According to r²SCAN+rVV10, Y2Cu2MgS5 in No. 14 has a density of 4.32 g/cm3, a formation energy with respect to competing phases of 25 meV per atom and an atomization energy per atom of 5.03 eV atom⁻¹.
According to DFT-r2SCAN, cubic WC has a net spin moment of 0.00 Bohr magnetons per atom.
At the r²SCAN+rVV10 level, BiSnF5 in No. 7 shows an average volume per atom of 15.3 Å^3/atom.
At the DFT-HSE06 level, LiSi3BO8 in No. 1 shows an average volume per atom of 11.6 Å^3/atom.
According to DD-RSH-CAM, KClO3 in No. 156 has a calculated band gap of 8.39 eV. Experimentally, KClO3 (P21/m) has a band gap of 8.0 eV (reflection and photoemission yield spectra).
According to DFT-r2SCAN, the (13-1) surface of Mn3CoNi2 in C2/m has a surface energy γ of 1.80 J m⁻².
According to r²SCAN+rVV10, Ge3S5 in No. 4 has a calculated band gap of 2.14 eV.
At the G₀W₀@r²SCAN level, InI in No. 63 (start: r²SCAN) shows a smallest direct energy gap from single-shot GW with r²SCAN orbitals and eigenvalues of 2.00 eV and a r2SCAN-based G0W0 direct–fundamental gap difference of 0.08 eV.
According to DFT-r2SCAN, TiMn2 in No. 227 (no spin) has a shear modulus of 31.5 GPa and a modulus of elasticity in tension of 90.4 GPa. Experiment gives TiMn2 (P63/mmc) a Young's modulus of 217 GPa (micro-indentation at room temperature).
At the DFT-r2SCAN level, WFeSi2 in No. 129 shows a maximum local magnetic moment of 2.67 Bohr magnetons, a saturation magnetization of 0.54 T, an absolute DOS spin polarization at E_F of 21 % and an energy of the lowest non-ferromagnetic order relative to the ferromagnetic state of 32 meV per magnetic atom.
According to DFT-r2SCAN, Ga8C in No. 15 has a formation enthalpy of 0.05 eV atom⁻¹.
At the diffusion Monte Carlo on cohesion (with LDA's fixed nodes, against r²SCAN+rVV10) level, MgSiF6 in No. 148 shows a DMC correction to the cohesive energy of -0.03 eV atom⁻¹.